Simulation summary

formula; symmetry; system; functional; remark; result; measured
ZrNb3Si2; Fmm2; -; SCAN; doubtful: it includes the strain energy of another functional's geometry; ΔEf -0.64 eV/atom; -
carbon bisulfide; P42/mnm, no. 136; under 0.5 GPa pressure; rVV10; -; conduction-band effective mass 0.94 m_e; -
Ruddlesden-Popper ZrBa2O4; I4/mmm, no. 139; [001]–[100] shear strain: +1.5%; vdW-DF2; doubtful; hole conductivity effective mass (directional harmonic mean) 1.801 m_e; -
HfV2N2; Immm; -; HSE06; -; theoretical Eg 0.00 eV; -
RhThAs; P4/nmm, no. 129; -; r2SCAN; -; "R(589 nm) 57.71 %; real refractive index (589 nm) 2.836; extinction coefficient k at 589 nm 3.480; real refractive index (193 nm) 1.443; extinction coefficient k at 193 nm 2.181"; -
CoLaH5; Immm, no. 71; under 2 GPa pressure; r2SCAN; -; volume per atom 8.6 Å³/atom; -
Bi2S2Se; R-3m, no. 166; -; PET-OMat-S+D3(BJ) (machine-learned potential); -; volume per atom 26.6 Å³/atom; -
PbInCo2Ir2Hf2; P-4m2, no. 115; -; OFR2; -; "average DOS within approximately ±0.2 eV of the Fermi level 0.316 states/eV per atom; spin polarization near the Fermi level 51.15 %; maximum spin magnetic moment on a single atom 1.490 μB"; -
In4P3Bi; I-42m, no. 121; -; r2SCAN; -; ΔEf -0.25 eV/atom; -
Fe6HfGe6; P6/mmm, no. 191; -; AM05; -; total magnetic moment per atom 0.60 Bohr magnetons per atom; -
C18H16Cl2N4Pd; P-1, no. 2; -; r2SCAN; doubtful; conduction-band effective mass 8.85 m_e; -
Fe6TiGe4Si2; P6/mmm, no. 191; -; LDA; doubtful: it includes the strain energy of another functional's geometry; ΔEf -0.41 eV/atom; -
C2ClNO; P-1; at 1.5 GPa; HSE06+D3; -; theoretical Eg 4.88 eV; -
2H-niobium(IV) selenide; -; -; TPSS; -; average DOS within approximately ±0.2 eV of the Fermi level 0.946 states/eV per atom; -
HgTe; P3221; -3.6% uniaxial strain along [0001]; r2SCAN; -; volume per atom 32.5 Å³/atom; unstrained HgTe (F-43m): volume = 33.85 Å³/atom (diffraction)
ZnHg2Sb2; P3m1, no. 156; -; r2SCAN; -; "a-axis lattice constant 4.384 Å; length of lattice vector c 7.854 Å; calculated density 9.022 g cm⁻³; ⟨dNN⟩ 2.870 Å; shortest bond length from Sb to its first coordination sphere 2.769 Å; longest Sb–neighbour distance in the first coordination sphere 3.145 Å"; -
C6H2Cl2O4; P21/c; at 1.5 GPa; PBEsol+D3(BJ); -; volume per atom 10.6 Å³/atom; C6H2Cl2O4 (P21/c) at ambient pressure: volume = 12.31 Å³/atom (100 K, diffraction)
ZnAs2Te; R3m, no. 160; (0001) in-plane biaxial strain of -0.5%; rev-vdW-DF2; -; volume per atom 25.3 Å³/atom; -
Te2Se; P63mc; started as Cmc21; r2SCAN+D3(BJ); -; volume per atom 30.3 Å³/atom; -
InGaCuPt; F-43m, no. 216; -; HSE06; -; ΔEf -0.34 eV/atom; -
Ru3WNb2Ti2; P4/mmm, no. 123; -; HSE06; -; average DOS within approximately ±0.4 eV of the Fermi level 0.514 states/eV per atom; -
Pb3ZnSe4; P-43m; -; HSEsol; -; theoretical Eg 0.39 eV; -
NiRu7; Pmmm, no. 47; -; MACE-MPA-0 (machine-learned potential); without LO-TO splitting; maximum zone-center phonon frequency (no LO-TO splitting) 192 cm⁻¹; -
bismuth triselenide; Pccn, no. 56; -; PBEsol; doubtful; conduction-band effective mass 0.37 m_e; Bi2Se3 (R-3m): electron mass = 0.155 m_e
Mo4Ni; Fmmm; -; PBEsol; -; average DOS within approximately ±0.2 eV of the Fermi level 0.715 states/eV per atom; -
cobalt metagermanate; Cmcm, no. 63; using the MnGeO3 cell parameters; r2SCAN; -; "⟨dNN⟩ 1.933 Å; avg. NN distance at the Co site (8 neighbors) 2.308 Å"; -
Ir4As4TeS3; R3, no. 146; -; revPBE0; -; theoretical Eg 2.72 eV; -
Pb2AlTaO6; Fm-3m; -; HLE17; -; "photon energy at which the absorption coefficient reaches 10 μm⁻¹ 4.128 eV; R(589 nm) 18.30 %; real refractive index (589 nm) 2.495; extinction coefficient k at 589 nm 0.000; real refractive index (193 nm) 2.034; extinction coefficient k at 193 nm 1.469"; -
NaCs2AsF6; Fm-3m, no. 225; -; vdW-DF3-opt1; -; bulk elastic modulus 42 GPa; -
Ge3Si; Pmma; -; r2SCAN; -; ΔEf 0.01 eV/atom; -
Al3In2AsP4; R3m, no. 160; -; HSE06; -; volume per atom 23.0 Å³/atom; -
PbAgKSe2; P2/c, no. 13; -; r2SCAN; -; avg. NN distance at the K site (8 neighbors) 3.367 Å; -